compound & space group & system & functional & remark & result & lab value \\
\hline
tetragonal Co2FeZn & P4/mmm & - & PBE & doubtful & c lattice constant 5.708 Å & - \\
tetragonal HfTi2NbN4 & P4mm & biaxial ε_∥ = +0.75%, (100) plane & PBEsol & - & c lattice constant 8.732 Å; crystal density 8.528 g/cm³; average nearest-neighbor distance 2.115 Å; smallest first-neighbour distance of titanium 2.036 Å; distance from Ti to its farthest first-shell neighbor 2.233 Å; out-of-plane strain normal to (100) -0.493 % & - \\
rhombohedral In2GaAlO6 & R3 & biaxial ε_∥ = +1%, (11-20) plane & PBEsol & - & c lattice constant 14.19 Å; crystal density 6.378 g/cm³; average nearest-neighbor distance 1.967 Å; smallest first-neighbour distance of oxygen 1.898 Å; distance from O to its farthest first-shell neighbor 2.315 Å; out-of-plane strain normal to (11-20) -0.844 % & - \\
Tl3AsSe3 & R3m & -1% biaxial strain in the (10-10) plane & PBE & - & c lattice constant 7.203 Å; crystal density 7.033 g/cm³; average nearest-neighbor distance 2.741 Å; smallest first-neighbour distance of selenium 2.427 Å; distance from Se to its farthest first-shell neighbor 2.431 Å; out-of-plane strain normal to (10-10) 1.198 % & unstrained Tl3AsSe3 (R3m): a = 9.87, c = 7.094 Å (single crystal, single-crystal X-ray diffraction), density 7.83 g/cm³ \\
rhombohedral Mn3Fe8Co & R32 & uniaxially strained by -0.75% along [1-100] & PBEsol & - & c lattice constant 23.18 Å; crystal density 9.395 g/cm³; average nearest-neighbor distance 2.380 Å; smallest first-neighbour distance of cobalt 2.386 Å; distance from Co to its farthest first-shell neighbor 2.435 Å; average transverse strain 0.182 % & - \\
trigonal Al2GaP2As & P3m1 & biaxial ε_∥ = +3%, (10-10) plane & PBE & - & c lattice constant 9.958 Å; crystal density 3.181 g/cm³; average nearest-neighbor distance 2.424 Å; smallest first-neighbour distance of gallium 2.442 Å; distance from Ga to its farthest first-shell neighbor 2.484 Å; out-of-plane strain normal to (10-10) -1.706 % & - \\
Ti & P6/mmm & -0.5% uniaxial strain along [11-20] & PBE & - & c lattice constant 2.834 Å; crystal density 4.647 g/cm³; average nearest-neighbor distance 2.701 Å; smallest first-neighbour distance of titanium 2.635 Å; distance from Ti to its farthest first-shell neighbor 3.004 Å; average transverse strain 0.129 % & unstrained Ti (α, hexagonal, P63/mmc): density 4.5 g/cm³; unstrained Ti (ω, P6/mmm): a = 4.63, c = 2.81 Å \\
Hg-1223 (HgBa2Ca2Cu3O8) & - & biaxial ε_∥ = -0.75%, (100) plane & PBEsol & - & c lattice constant 15.84 Å; crystal density 6.227 g/cm³; average nearest-neighbor distance 2.093 Å; smallest first-neighbour distance of barium 2.705 Å; distance from Ba to its farthest first-shell neighbor 2.861 Å; out-of-plane strain normal to (100) 0.483 % & unstrained HgBa2Ca2Cu3O8 (tetragonal, P4/mmm): a = 3.853, c = 15.818 Å (oxygen content 8+delta) \\
tetragonal Zr2Nb3C2N3 & I4mm & biaxial ε_∥ = -3%, (100) plane & PBE & - & c lattice constant 22.08 Å; crystal density 7.840 g/cm³; average nearest-neighbor distance 2.176 Å; smallest first-neighbour distance of carbon 2.138 Å; distance from C to its farthest first-shell neighbor 2.272 Å; out-of-plane strain normal to (100) 2.341 % & - \\
rhombohedral TiBiFe2O6 & R3 & biaxial ε_∥ = -3%, (11-20) plane & PBEsol & - & c lattice constant 13.63 Å; crystal density 7.055 g/cm³; average nearest-neighbor distance 1.973 Å; smallest first-neighbour distance of titanium 1.926 Å; distance from Ti to its farthest first-shell neighbor 2.056 Å; out-of-plane strain normal to (11-20) 3.143 % & - \\
tetragonal Na2Zn2O3 & P4_32_12 & biaxial ε_∥ = +1%, (100) plane & r2SCAN & - & c lattice constant 9.453 Å; crystal density 4.159 g/cm³; average nearest-neighbor distance 2.045 Å; smallest first-neighbour distance of sodium 2.305 Å; distance from Na to its farthest first-shell neighbor 2.492 Å; out-of-plane strain normal to (100) -0.972 % & - \\
rhombohedral Y2Sc4InN7 & R3m & biaxial ε_∥ = +3%, (11-20) plane & PBE & - & c lattice constant 57.85 Å; crystal density 5.115 g/cm³; average nearest-neighbor distance 2.336 Å; smallest first-neighbour distance of nitrogen 2.290 Å; distance from N to its farthest first-shell neighbor 2.467 Å; out-of-plane strain normal to (11-20) -1.413 % & - \\
trigonal HgZnSe2 & P3m1 & biaxial ε_∥ = +0.8%, (10-10) plane & r2SCAN & - & c lattice constant 6.986 Å; crystal density 6.710 g/cm³; average nearest-neighbor distance 2.518 Å; smallest first-neighbour distance of selenium 2.456 Å; distance from Se to its farthest first-shell neighbor 2.657 Å; out-of-plane strain normal to (10-10) -0.828 % & - \\
ilmenite-type zinc metagermanate & R-3 & uniaxially strained by +1% along [1-100] & PBE & - & c lattice constant 14.06 Å; crystal density 5.948 g/cm³; average nearest-neighbor distance 1.925 Å; smallest first-neighbour distance of oxygen 1.897 Å; distance from O to its farthest first-shell neighbor 2.028 Å; average transverse strain -0.308 % & ZnGeO3 (ilmenite type, high-pressure phase, R-3): a = 4.957, c = 13.86 Å \\
tetragonal Cu2TlSe2 & I4/mmm & uniaxially strained by +1.5% along [100] & r2SCAN & - & c lattice constant 14.23 Å; crystal density 7.587 g/cm³; average nearest-neighbor distance 2.644 Å; smallest first-neighbour distance of selenium 2.447 Å; distance from Se to its farthest first-shell neighbor 2.458 Å; average transverse strain -0.426 % & unstrained Cu2TlSe2 (I4/mmm): a = 3.857, c = 14.041 Å (300 K, powder X-ray diffraction) \\
tetragonal Ta2CN & P4/nmm & biaxial ε_∥ = +2%, (100) plane & PBE & - & c lattice constant 9.122 Å; crystal density 14.23 g/cm³; average nearest-neighbor distance 2.216 Å; smallest first-neighbour distance of carbon 2.203 Å; distance from C to its farthest first-shell neighbor 2.233 Å; out-of-plane strain normal to (100) -1.419 % & - \\
tetragonal NaLiB2O4 & I-4 & uniaxially strained by -2.4% along [110] & PBE & - & c lattice constant 19.66 Å; crystal density 2.977 g/cm³; average nearest-neighbor distance 1.650 Å; smallest first-neighbour distance of lithium 2.055 Å; distance from Li to its farthest first-shell neighbor 2.140 Å; average transverse strain 0.819 % & - \\
rhombohedral Fe3Co & R-3m & uniaxially strained by +1% along [11-20] & PBE & - & c lattice constant 24.20 Å; crystal density 8.671 g/cm³; average nearest-neighbor distance 2.466 Å; smallest first-neighbour distance of cobalt 2.484 Å; distance from Co to its farthest first-shell neighbor 2.508 Å; average transverse strain -0.213 % & - \\
hexagonal KCo2In9 & P6/mmm & biaxial ε_∥ = -3%, (10-10) plane & r2SCAN & - & c lattice constant 4.107 Å; crystal density 7.314 g/cm³; average nearest-neighbor distance 2.753 Å; smallest first-neighbour distance of potassium 3.704 Å; distance from K to its farthest first-shell neighbor 4.416 Å; out-of-plane strain normal to (10-10) 2.073 % & unstrained KCo2In9 (P6/mmm): a = 8.791, c = 4.236 Å (293 K, diffraction) \\
14H-carborundum & - & biaxial ε_∥ = +1.5%, (10-10) plane & PBEsol & - & c lattice constant 35.84 Å; crystal density 3.126 g/cm³; average nearest-neighbor distance 1.894 Å; smallest first-neighbour distance of silicon 1.893 Å; distance from Si to its farthest first-shell neighbor 1.921 Å; out-of-plane strain normal to (10-10) -0.517 % & unstrained SiC (P3m1): a = 3.08, c = 35.277 Å (diffraction); unstrained SiC (α, P63mc): density 3.15 g/cm³ (single crystal, whisker) \\
tetragonal Sn2SSe & P4/mmm & uniaxially strained by -0.8% along [100] & PBE & - & c lattice constant 5.961 Å; crystal density 5.494 g/cm³; average nearest-neighbor distance 2.972 Å; smallest first-neighbour distance of tin 2.972 Å; distance from Sn to its farthest first-shell neighbor 2.981 Å; average transverse strain 0.238 % & - \\
rhombohedral Zn5S4Se & R3m & uniaxially strained by -1.5% along [11-20] & PBE & - & c lattice constant 47.87 Å; crystal density 4.283 g/cm³; average nearest-neighbor distance 2.364 Å; smallest first-neighbour distance of zinc 2.347 Å; distance from Zn to its farthest first-shell neighbor 2.482 Å; average transverse strain 0.423 % & - \\
InAl5Sb6 & P31m & +2.4% biaxial strain in the (10-10) plane & PBE & - & c lattice constant 7.482 Å; crystal density 4.208 g/cm³; average nearest-neighbor distance 2.727 Å; smallest first-neighbour distance of aluminum 2.697 Å; distance from Al to its farthest first-shell neighbor 2.763 Å; out-of-plane strain normal to (10-10) -1.313 % & - \\
rhombohedral MgZn7O8 & R3m & biaxial ε_∥ = -1%, (10-10) plane & PBE & - & c lattice constant 63.37 Å; crystal density 5.169 g/cm³; average nearest-neighbor distance 1.994 Å; smallest first-neighbour distance of magnesium 1.981 Å; distance from Mg to its farthest first-shell neighbor 1.984 Å; out-of-plane strain normal to (10-10) 1.041 % & - \\